DFT results

r²SCAN run on CdHgZnTe3 (Imm2), (001)-plane biaxial strain: -1.5% finished: lattice constant a = 4.451 Å, lattice constant b = 4.461 Å, lattice constant c = 19.71 Å, density = 6.458 g/cm³, mean distance to the nearest neighbour = 2.741 Å, shortest distance from Te to its first shell of neighbours = 2.664 Å
PBE run on NbV2MoS6 (R3), ε_biax = +1.5% in the (0001) plane, all other strains zero (remark: doubtful) finished: density of states within about 0.2 eV of the Fermi level = 0.613 states/eV per atom, spin polarisation near the Fermi level = 12.17 %, largest spin moment on one atom = 0.998 μB
GLLB-SC run on ordered Pb2ZnSe0.5Te2.5 (Pm), (010)-plane biaxial strain: -2.4% (remark: doubtful) finished: mean electron effective mass = 0.29 electron masses
PBEsol run on RuMo (P4/mmm) finished: density of states within about 0.2 eV of the Fermi level = 1.056 states/eV per atom, mean Fermi velocity = 6.026 10⁵ m/s
PBEsol run on HfNF (F-43m) (remark: doubtful) finished: hole mass (harmonic mean over directions) = 1.188 m_e
PBE run on Bi2RuFeO6 (R3), (0001)-plane biaxial strain: +2% (remark: doubtful) finished: volume = 13.0 Å³ per atom
PBEsol run on Li5AgCl6 (P-3m1), -4.5% strain along the [1-100] axis, no transverse cell relaxation finished: mean distance to the nearest neighbour = 2.476 Å, shortest distance from Cl to its first shell of neighbours = 2.455 Å, longest distance from Cl to its first shell of neighbours = 2.709 Å
PET-OMat-S+D3(BJ) (machine-learned potential) run on beta-tetraphosphorus pentasulfide, pressure: 3 GPa finished: volume = 19.3 Å³ per atom [measured: P4S5 (P21/m) at ambient pressure: volume = 23.20 Å³/atom (diffraction)]